1. half-Heusler NiTiSi: PET-OMAD-S (machine-learned potential) (remark: without LO-TO splitting) highest phonon wavenumber at q = 0 (without LO–TO splitting) 341 1/cm
2. B2 LiI: GGA-PBEsol V/N 28 A^3/atom; vs measured: LiI (Fm-3m): volume 27.00 Å³/atom (diffraction)
3. w-BN (space group P63mc): PET-OMAD-S (machine-learned potential) C44 313.8 GPa, largest normal-mode wavenumber at the simulation cell's Brillouin-zone center 1130 1/cm, Hill-averaged Poisson ratio 0.128, aggregate compressional wave velocity V_P 15.54 km/s, polycrystalline transverse sound velocity 10.14 km/s, Debye temperature derived from elastic moduli 1835 K; vs measured: longitudinal speed of sound 16000 m/s (wurtzite, orientational average, inelastic X-ray scattering), transverse speed of sound 11450 m/s (wurtzite, orientational average, inelastic X-ray scattering), Debye temperature 1400 K (wurtzite, 300 K); BN (cubic, F-43m): Poisson's ratio 0.15
4. BAsO4 (space group I-4, tetragonal), same cell size and shape as BPO4: PBE+D3(BJ) computed direct band gap 4.848 eV
5. Be (space group P6_3/mmc, hexagonal), external pressure of 4.5 GPa: LDA density of states N(E) averaged over approximately E_F ± 0.2 eV 0.049 states/eV per atom
6. Li2CuP (space group P63/mmc): GGA-PBEsol incompressibility 66 GPa
7. rutile MgF2: PET-OMAD-S (machine-learned potential) lowest zone-centre optic mode frequency (negative when imaginary) -31.90 1/cm
8. TiWC2 (space group P-4m2, tetragonal): SCAN density of states N(E) averaged over approximately E_F ± 0.2 eV 0.393 states/eV per atom, mean magnitude of the group velocity on the Fermi surface 5.236 10⁵ m/s
9. antifluorite Na2S: GGA-PBE computed band gap E_g 2.4 eV
10. cubic GaSb, external pressure of 0.5 GPa: GGA-PBEsol unit-cell parameter a 6.085 Å, crystal density 5.645 g/cc, average nearest-neighbor distance 2.635 Å, min. Sb–1NN distance 2.635 Å, maximum first-shell Sb–neighbour separation r_max 2.635 Å, ΔV/V -1.133 %; vs measured: GaSb (F-43m) at ambient pressure: a = 6.1 Å (300 K); GaSb (zincblende, F-43m) at ambient pressure: density 5610 kg/m³ (298 K)
11. otavite (CdCO3): HSE06@PBE computed band gap E_g 4.7 eV
12. SnS (space group Fm-3m, cubic), same cell size and shape as PbS: WC computed band gap E_g 0.0 eV; vs measured: unstrained SnS (orthorhombic distorted rocksalt): band gap 1.1 eV